First-principles data

- C40 VSi2 in P6422: PW91 density of states within about 0.2 eV of the Fermi level 0.580 states/eV per atom
- hexagonal VTaN$_2$ in P$\bar{6}$m2: SevenNet-l3i5 (machine-learned potential) volume 10 Å³ per atom
- K3LiI4 in Pm-3m: PBE mean electron effective mass 0.39 electron masses
- HfPtSi in F-43m, -1.5% biaxial strain in the (111) plane: rSCAN energy relative to the unstrained cell 8.601 meV/atom, mean in-plane stress, positive in tension -4.987 GPa
- rhombohedral MoWN in R3m: PBEsol resistivity at 300 K 32 μΩ cm
- Cs3RbF4 in Pm-3m: LDA hole mass (harmonic mean over directions) 1.500 m_e, shear modulus (Hill average) 12.84 GPa, Young's modulus (Hill average) 34.27 GPa, highest zone-centre vibration of the computed cell 167.1 cm⁻¹, energy of mixing from CsF and RbF in the Fm-3m structure 11.96 meV/atom, Poisson's ratio (Hill average) 0.335
- VGa2 in P6/mmm: r2SCAN density of states within about 0.2 eV of the Fermi level 0.683 states/eV per atom, mean Fermi velocity 2.780 10⁵ m/s
- tetragonal ordered Sc$_{0.25}$Ga$_{0.25}$Al$_{0.5}$N in P$\bar{4}$2m, (001) biaxial strain, ε = +3.6%: PW91 energy relative to the unstrained cell 17.06 meV/atom, mean in-plane stress, positive in tension 6.123 GPa
- tetragonal AlSc$_2$N$_3$ in I4/mmm, uniaxial strain ε = +1.5% along [001]: LDA computed smallest direct gap 0.271 eV
- tetragonal LiNa$_2$ in I4/mcm: PBEsol volume 32 Å³ per atom
- cubic SnAgMg in F$\bar{4}$3m: LDA density of states within about 0.2 eV of the Fermi level 0.341 states/eV per atom, mean Fermi velocity 10.17 10⁵ m/s, shear modulus (Hill average) 26.75 GPa, Young's modulus (Hill average) 71.37 GPa, elastic constant C11 98.75 GPa, elastic constant C12 58.05 GPa
- A-La$_2$O$_3$, (0001) biaxial strain, ε = -1.2%: PET-OMat-S (machine-learned potential) mean lattice thermal conductivity at 300 K 3.364 W/(m K), lattice thermal conductivity across the c axis at 300 K 3.520 W/(m K), lattice thermal conductivity along the c axis at 300 K 3.051 W/(m K), mean lattice thermal conductivity at 300 K with a single isotope of each element 3.365 W/(m K)
- Li3Sb in Fm-3m, -0.75% uniaxial strain along [111]: PBEsol+D3(BJ) volume 16 Å³ per atom [observed: unstrained Li3Sb (Fm-3m): volume = 17.75 Å³/atom (diffraction)]
- hexagonal NbB$_2$, +1% uniaxial deformation along [0001], cell otherwise fixed: r2SCAN resistivity at 300 K 11 μΩ cm [observed: unstrained NbB2 (P6/mmm): resistivity = 32 μΩ cm (300 K)]
- RhCuAg2 in P4/mmm: LDA net magnetic moment 0.1 μB per atom
- GaAlAs2 in P-4m2: HSE06@PBE computed smallest direct gap 1.884 eV
- cubic Zr$_3$Si in Pm$\bar{3}$m: r2SCAN volume 20 Å³ per atom
- fluorite-type In$_2$Au, 4 GPa: PET-OMAD-S (machine-learned potential) (remark: without LO-TO splitting) highest zone-center phonon frequency 135 cm⁻¹
- RuOsSi2 in P4/mmm: PBEsol longitudinal speed of sound in a polycrystal 6.378 km/s, transverse speed of sound in a polycrystal 3.345 km/s, elastic Debye temperature 479.7 K
- hexagonal WSi in P$\bar{6}$m2: r2SCAN density of states within about 0.2 eV of the Fermi level 0.301 states/eV per atom, mean Fermi velocity 5.167 10⁵ m/s, Drude plasma energy (mean over directions) 3.900 eV, Drude plasma energy (in the basal plane) 3.556 eV, Drude plasma energy (along c) 4.510 eV, resistivity times mean free path, ρλ (mean over directions) 18.00 10⁻¹⁶ Ω m²
- zinc-blende ZnSe in F-43m, +2% biaxial strain in the (110) plane: Stillinger-Weber (force field) volume 23 Å³ per atom [observed: unstrained ZnSe (F-43m): volume = 22.55 Å³/atom (diffraction)]
- WRuN in P4/nmm: PET-OMAD-S (machine-learned potential) formation energy -0.2 eV per atom
- tetragonal ordered Mg$_{0.5}$Zn$_{0.5}$O in P4/mmm, applied [001]–[100] shear of +1.5%: AM05+U mean electron effective mass 0.26 electron masses
- cubic Laves phase Al$_2$Lu in Fd$\bar{3}$m: PET-OMAD-S (machine-learned potential) bulk modulus 85 GPa
- trigonal In$_3$Ag in P$\bar{3}$m1: AM05 formation energy 0.1 eV per atom
- tetragonal NbTaN in P4/nmm: PBEsol volume 13 Å³ per atom
- rhombohedral AlTa$_2$B$_6$ in R$\bar{3}$m: PBE density of states within about 0.4 eV of the Fermi level 0.276 states/eV per atom
- LiTiTe2 in P-3m1: PBEsol density 5.774 g/cm³, mean distance to the nearest neighbour 2.800 Å, lattice constant a 3.869 Å, lattice constant c 6.879 Å, mean distance from the Te site to its 6 nearest neighbours 2.819 Å
- tetragonal Hf$_2$Ge in I4/mcm, (001) biaxial strain, ε = +1.2%: PBEsol (remark: doubtful) resistivity from phonons at 300 K (in the basal plane) 40.54 μΩ cm, resistivity from phonons at 300 K (along c) 16.55 μΩ cm, electron-phonon coupling constant λ 0.306, electrons' mean free path at 300 K 8.605 nm [observed: unstrained Hf2Ge (I4/mcm): resistivity = 40 μΩ cm (polycrystal, 293 K, four-probe)]
- cubic SnPdMgCu in F$\bar{4}$3m: PET-OMAD-S (machine-learned potential) formation energy -0.4 eV per atom
- trigonal H$_2$CdO$_2$ in P$\bar{3}$m1, (0001) biaxial strain, ε = +1%: HSE06@PBE computed band gap 3.2 eV [observed: H2CdO2 (P-3m1): band gap = 4.45 eV (nanostructure, 40 nm, optical absorption)]
- tetragonal HfWSi in I4mm: r2SCAN density of states within about 0.2 eV of the Fermi level 0.371 states/eV per atom, mean Fermi velocity 4.481 10⁵ m/s, Drude plasma energy (mean over directions) 3.628 eV, Drude plasma energy (in the basal plane) 3.613 eV, Drude plasma energy (along c) 3.657 eV, resistivity times mean free path, ρλ (mean over directions) 21.05 10⁻¹⁶ Ω m²